| Compound | Space group | System | experiment | Method | net magnetization [μ_B/atom] |
|---|---|---|---|---|---|
| FeCoPdRh | No. 47 | on the lattice of FeCoPdNi | - | PBE | 1.22 |
| cubic VFeSb | - | on the lattice of NbFeSb | - | PBE | 0.00 |
| Li8VO6 | No. 148 | -2% biaxial strain in the (0001) plane | - | PBE | 0.07 |
| Ti2NbWCo8 | No. 25 | +2% biaxial strain in the (010) plane | - | PBEsol | 0.26 |
| MnFe2Ni9 | No. 65 | +3% biaxial strain in the (100) plane | - | PBEsol | 1.21 |
| Co3Ni2Cu3Al8 | No. 25 | at 5 GPa | - | PBEsol | 0.04 |
| CuCrTe2 | No. 115 | on the lattice of CuAsTe2 | - | PBEsol | 0.75 |
| MgNi2Ta2O8 | No. 15 | - | - | r2SCAN | 0.31 |
| RuFe2Co | No. 123 | - | - | PBE | 2.03 |
| Ba4Ni6SO16 | No. 42 | - | - | r2SCAN | 0.00 |
| CaMgMn2Bi4 | Pmm2 | at 6 GPa | - | LDA | 0.00 |
| Mn3AlC | Pm-3m | - | net moment = 0.72 μB/atom (extrapolated to 0 K, from the saturation magnetisation, on an induction-melted alloy) | PBEsol | 0.79 |